Calculated properties

| crystal | space group | system | measured | theory | remark | result |
|---|---|---|---|---|---|---|
| hexagonal Lu4AsPSe3 | P-6m2, #187 | - | - | DFT (PBEsol) | - | average volume per atom 25.0 Å³/atom |
| ZrTi3Si4 | Pmm2 | - | - | SCAN | - | density of states within about 0.2 eV of the Fermi energy 0.428 states/eV per atom |
| tetragonal perovskite SrZrO3 | - | - | - | DFT (PBE) | without LO-TO splitting | ω_max(Γ) 776 cm^-1 |
| trigonal PtMoSe3Te | P3m1, #156 | - | - | DFT (LDA) | - | density of states within about 0.2 eV of the Fermi energy 0.561 states/eV per atom |
| trigonal Li3In2 | P-3m1, #164 | - | - | DFT (PBE) | doubtful | density of states within about 0.2 eV of the Fermi energy 0.319 states/eV per atom |
| Na2Sn2O3 | R-3m | - | - | SevenNet-0 (machine-learned potential) | - | formation enthalpy -1.38 eV per atom |
| hexagonal TaMo3S8 | P-6m2, #187 | - | - | DFT (r2SCAN) | - | density of states within about 0.4 eV of the Fermi energy 0.166 states/eV per atom |
| FePTe3 | - | 2D sheet | - | DFT (PBEsol) | - | ionization potential (IP) 4.74 eV |
| As6SSe4Te4 | - | 2D sheet, in the unit cell of Sb6SSe4Te4 | - | WC | doubtful: a control may not isolate what it is meant to, or may not be quite as described | calculated minimum direct band gap 1.042 eV |
| monoclinic Li2ZnO2 | P21/c, #14 | - | - | MACE-MPA-0 (machine-learned potential) | - | bulk modulus 71 GPa |
| L12 AuCu3 | - | - | volume 13.08 Å³/atom (diffraction) | PET-OMAD-S (machine-learned potential) | - | average volume per atom 12.8 Å³/atom |
| orthorhombic ZrTiSi4 | F222, #22 | - | - | DFT (PBE) | - | cell length a 4.972 angstrom; unit-cell parameter b 8.512 angstrom; cell length c 8.794 angstrom; D_calc 4.487 g/cm^3; avg. NN distance r_NN 2.607 angstrom; minimum first-shell distance around Ti 2.639 angstrom |
| trigonal GaAlN2 | P3m1, #156 | (0001)-plane biaxial strain: +0.75% | - | HSE06@PBE | - | calculated band gap E_g 3.92 eV |
| monoclinic In2GeSiO7 | Cm, #8 | (001)-plane biaxial strain: -1.5% | - | HSE06@PBE | - | calculated band gap E_g 4.30 eV |
| MnS | P63/mmc | - | MnS (α, Fm-3m): ordered moment 5 μB (for Mn, low temperature, neutron diffraction) | WC | - | density of states at the Fermi level 0.033 states/eV per atom; largest on-site spin moment 3.849 Bohr magnetons |
| rock-salt YN | Fm-3m, #225 | - | - | DFT (LDA) | - | bulk modulus 180 GPa |
| orthorhombic TlMnNiF6 | Imma, #74 | - | - | DFT (r2SCAN) | - | magnetization M 0.22 μB per atom |
| cubic LiMn2Se4 | Fd-3m, #227 | - | - | DFT (PBE) | - | density of states within about 0.4 eV of the Fermi energy 0.477 states/eV per atom; spin polarization ratio near the Fermi energy 42.67 %; largest on-site spin moment 3.445 Bohr magnetons |
| γ-Si3N4 | - | (110)-plane biaxial strain: +1.6% | - | r²SCAN+D3(BJ) | - | hole conductivity effective mass (directional harmonic mean) 0.737 m_e |
| NiCu2 | Fm-3m | - | - | SevenNet-0 (machine-learned potential) | - | average volume per atom 14.0 Å³/atom |
| trigonal Al4Se3S | P3m1, #156 | (0001)-plane biaxial strain: +2.4% | - | r²SCAN+rVV10 | - | hole conductivity effective mass (directional harmonic mean) 0.518 m_e |
| quartz-type BPO4 | P3121 | - | - | PBE+D3 | - | calculated band gap E_g 7.13 eV |
| orthorhombic Fe3Cu | Cmmm, #65 | - | - | DFT (PBEsol) | - | D_calc 8.669 g/cm^3; avg. NN distance r_NN 2.448 angstrom; cell length a 4.980 angstrom; unit-cell parameter b 7.262 angstrom; cell length c 2.448 angstrom; average Fe-site bond length (12 nearest neighbors) 2.502 angstrom |
| rhombohedral InScZnO4 | R3m, #160 | +1.5% uniaxial strain parallel to [1-100] | - | DFT (PBEsol) | - | mean lateral strain ε_lat -0.527 % |
| cubic TiRu | Pm-3m, #221 | in the unit cell of TiFe | - | DFT (PBE) | - | avg. NN distance r_NN 2.557 angstrom; average Ru-site bond length (8 nearest neighbors) 2.557 angstrom |
| In2AuSb3 | Imm2 | - | - | PET-OMat-S (machine-learned potential) | without LO-TO splitting | ω_max(Γ) 152 cm^-1 |
| zinc-blende BP | - | (111)-plane biaxial strain: -1.5% | unstrained BP (F-43m): refractive index 3.34 (at 458 nm, 298 K, Brewster angle); unstrained BP (zincblende, F-43m): electronic permittivity 8.6 | DFT (PBEsol) | - | lowest q = 0 optical phonon frequency ν_opt (minus sign if imaginary) 820.2 cm^-1; average ε_∞ 9.339; direction-averaged n(0) 3.056; extraordinary minus ordinary refractive index 0.030 |
| orthorhombic Ga3AlP3Sb | Pmm2, #25 | - | - | rSCAN | doubtful: it includes the strain energy of another functional's geometry | formation enthalpy -0.46 eV per atom |
| hexagonal LiRh | P-6m2, #187 | (0001)-plane biaxial strain: -1% | - | DFT (PBEsol) | - | lowest q = 0 optical phonon frequency ν_opt (minus sign if imaginary) 180.4 cm^-1 |
| rhombohedral Mo2CoNiSi2 | R-3m, #166 | - | - | PET-OMat-S (machine-learned potential) | - | bulk modulus 179 GPa |
| rhombohedral Zn2Ge2N3Cl3 | R3, #146 | - | - | DFT (r2SCAN) | - | D_calc 4.801 g/cm^3; avg. NN distance r_NN 2.071 angstrom; cell length a 5.453 angstrom; cell length c 17.10 angstrom; mean first-shell distance at the Zn site 2.259 angstrom |
| LiMg2Pt | Fm-3m | +2% biaxial strain in the (111) plane, other dimensions held | - | DFT (PBE) | - | density of states within about 0.2 eV of the Fermi energy 0.375 states/eV per atom; ⟨v_F⟩ 8.082 10⁵ m/s; ΔE vs. the undeformed cell 6.875 meV atom⁻¹; mean biaxial stress (tension positive) 3.264 GPa |